Calculated properties

Within vdW-DF2, EuIr$_{2}$Si$_{2}$ (No. 139) is found to have a volume of 18.7 Å^3/atom. In experiments on it, the volume is 16.78 Å³/atom (diffraction).
YCl$_{3}$ (No. 12) was studied in BEEF-vdW, where its length of lattice vector a equals 6.972 Å, its b equals 12.056 Å, its cell parameter along the c axis equals 6.657 Å and its unit cell parameter beta equals 110.60 degrees. In the lab, it shows a = 6.92, b = 11.94, c = 6.44 Å (diffraction, on the paper's own axes).
cubic Laves phase YRh$_{2}$ was studied in PBEsol, where its heat of formation equals -0.73 eV atom⁻¹. In the lab, it shows a formation enthalpy of -196.2 kJ/mol, or -0.6778 eV/atom (powder, direct synthesis calorimetry at 1473 K).
ZnTa2O6 (P42/mnm) was studied in HSE06+D3, where its computed VBM–CBM gap equals 4.59 eV. As measured, ZnTa2O6 (Pbcn) has a band gap of 4.36 eV.
alpha-AgGaO$_{2}$ was studied in MS2, where its heat of formation equals -1.25 eV atom⁻¹.
rock salt ScN was studied in MACE-MPA-0 (a learned potential that was trained on PBE), at its own relaxed structure and not DFT's, where its volume equals 11.5 Å^3/atom. In experiments on it, the volume is 11.39 Å³/atom (diffraction).
ZrW2O8 (P213) was studied in r2SCAN, where its length of lattice vector a equals 9.212 Å. As measured, it has a = 9.154 Å (cubic).
InBr$_{3}$ (No. 12) was studied in optB86b-vdW, where its length of lattice vector a equals 6.755 Å, its b equals 11.694 Å, its cell parameter along the c axis equals 6.696 Å and its unit cell parameter beta equals 109.17 degrees. In experiments on InBr3 (C2/m), a = 6.646, b = 11.641, c = 6.633 Å (diffraction, on the paper's own axes).